Simulation summary

When orthorhombic FeLiO$_{2}$ (Pmc2$_{1}$, orthorhombic) is calculated with r2SCAN+U, the theoretical density is 3.59 g/cm3 and the energy above the convex hull of competing phases is 14 meV atom⁻¹. When FeLiO2 (cubic, Fm-3m) is measured, the density is 4.368 g/cm³ (single crystal). We ran HSE06 on rhombohedral MoAlO$_{3}$ (R$\bar{3}$, rhombohedral) and found that its average volume per atom is 9.8 A^3/atom. We ran r2SCAN+U on LiNiPO4 (Cmcm) and found that its average volume per atom is 9.6 A^3/atom. In experiments on LiNiPO4 (Pnma), the volume is 9.81 Å³/atom (diffraction). When BeF2 (I-42d) is calculated with PBE, the theoretical bandgap is 8.18 eV. When PaRh6GaAs3 (P-6m2) is calculated with r2SCAN, the theoretical density is 11.10 g/cm3, the cohesive energy is 5.28 eV atom⁻¹ and the density of states at the Fermi level is 0.489 per eV per atom. When tetragonal Sn$_{2}$Mn$_{2}$Li$_{3}$ (P4mm, tetragonal) is calculated with r2SCAN, the net magnetic moment μ is 0.00 μB/atom. When tetragonal BaCN$_{2}$ is calculated with diffusion Monte Carlo on cohesion (with LDA's fixed nodes), the DMC cohesive energy is 5.73 eV atom⁻¹. We ran r2SCAN on tetragonal Cu$_{2}$MgY$_{2}$ (P4/mbm, tetragonal) and found that its net magnetic moment μ is 0.00 μB/atom. When EuPd2Sb (Fm-3m) is calculated with r2SCAN, the maximum atomic magnetic moment μ$_{max}$ is 6.64 μB, the saturation magnetization is 0.00 T, the absolute value of the spin polarization at E$_{F}$ is 0.0 % and the energy gain of the FM state over the most stable alternative spin configuration is -9 meV per magnetic atom. We ran PBE on tetragonal Ni$_{2}$ZrSi$_{2}$ (I4/mmm, tetragonal) and found that its E$_{form}$ is -0.83 eV atom⁻¹. When BiTaO4 (Cmc21) is calculated with r2SCAN, the average volume per atom is 13.9 A^3/atom. Experimentally, BiTaO4 (Pnna) has a volume of 13.72 Å³/atom (diffraction). When Na2S2O6 (P321) is calculated with r2SCAN, the theoretical density is 2.47 g/cm3, the energy above the convex hull of competing phases is 26 meV atom⁻¹ and the cohesive energy is 4.23 eV atom⁻¹. We ran r2SCAN on orthorhombic HfCu$_{2}$Cl$_{4}$F$_{2}$ (Fmmm, orthorhombic) and found that its net magnetic moment μ is 0.00 μB/atom. We ran r2SCAN on the manganese nickel copper hydride MnNi<sub>6</sub>CuH<sub>2</sub> (No. 225) and found that its E$_{form}$ is -0.04 eV atom⁻¹. We ran r2SCAN on orthorhombic AgCrK$_{4}$As$_{2}$ (Imm2, orthorhombic) and found that its average volume per atom is 30.0 A^3/atom. When monoclinic Cr$_{3}$O$_{5}$ (C2/c, monoclinic) is calculated with r2SCAN, the theoretical density is 5.00 g/cm3, the energy above the convex hull of competing phases is 9 meV atom⁻¹, the cohesive energy is 5.42 eV atom⁻¹ and the density of states at the Fermi level is 0.17 per eV per atom. When Ni2Au7P (P63/mmc) is calculated with r2SCAN, the average volume per atom is 15.9 A^3/atom. We ran HSE06 on orthorhombic Ni$_{2}$MoTiB$_{2}$ (Pmn2$_{1}$, orthorhombic) and found that its theoretical bandgap is 0.00 eV. When Ca2Fe2O5 (Pmc21) is calculated with r2SCAN+U+rVV10, the average volume per atom is 12.6 A^3/atom. Experiment gives Ca2Fe2O5 (Pnma) a volume of 12.46 Å³/atom (300 K, diffraction). When trigonal TeS$_{2}$ (P$\bar{3}$m1, trigonal) is calculated with r2SCAN+rVV10, the theoretical density is 4.32 g/cm3, the energy above the convex hull of competing phases is 81 meV atom⁻¹ and the cohesive energy is 2.78 eV atom⁻¹. We ran r2SCAN on Co(HF2)F (C2/c) and found that its E$_{form}$ is -1.95 eV atom⁻¹. We ran r2SCAN+U+rVV10 on tetragonal W$_{2}$CsCl$_{7}$ (P4$_{2}$/mmc, tetragonal) and found that its net magnetic moment μ is 0.00 μB/atom. We ran r2SCAN+U+rVV10 on monoclinic MnNiK$_{2}$Cl$_{6}$ (P2$_{1}$/m, monoclinic) and found that its average volume per atom is 23.0 A^3/atom. We ran r2SCAN on triclinic Ti$_{3}$Pb$_{2}$Rb$_{4}$O$_{7}$ (P$\bar{1}$, triclinic) and found that its theoretical minimum direct band gap is 0.70 eV. We ran r2SCAN on orthorhombic Cr$_{2}$UB$_{6}$ (Immm, orthorhombic) and found that its maximum atomic magnetic moment μ$_{max}$ is 1.46 μB, its saturation magnetization is 0.00 T, its absolute value of the spin polarization at E$_{F}$ is 0.0 % and its energy gain of the FM state over the most stable alternative spin configuration is -13 meV per magnetic atom. We ran HSE06 on tetragonal Mn$_{2}$K$_{3}$P$_{2}$F (P4/nmm, tetragonal) and found that its electronic band gap at the HSE06 level is 1.30 eV. We ran r2SCAN+rVV10 on orthorhombic Ni$_{6}$MnV (Cmmm, orthorhombic) and found that its average volume per atom is 10.9 A^3/atom. We ran r2SCAN0 on cubic BeCl$_{2}$ (I$\bar{4}$3m, cubic) and found that its average volume per atom is 73.3 A^3/atom. Measurements on BeCl2 (Ibam) find a volume of 22.58 Å³/atom (diffraction). When orthorhombic Na$_{2}$CsBO$_{3}$ (Pmmn, orthorhombic) is calculated with PBE0, the E$_{g}$ (PBE0) is 5.94 eV. We ran r2SCAN+U on FeAsO4 (P-421m) and found that its E$_{form}$ is -1.49 eV atom⁻¹. In experiments on FeAsO4 (P21/c), the formation enthalpy is -899 kJ/mol (298.15 K, calorimetry). We ran r2SCAN+D4 on orthorhombic GeH$_{3}$Cl (Cmc2$_{1}$, orthorhombic) and found that its theoretical density is 2.29 g/cm3 and its energy above the convex hull of competing phases is 46 meV atom⁻¹. We ran r2SCAN+U+rVV10 on trigonal Mn$_{3}$TeCl$_{4}$ (P3m1, trigonal) and found that its E$_{form}$ is -1.31 eV atom⁻¹.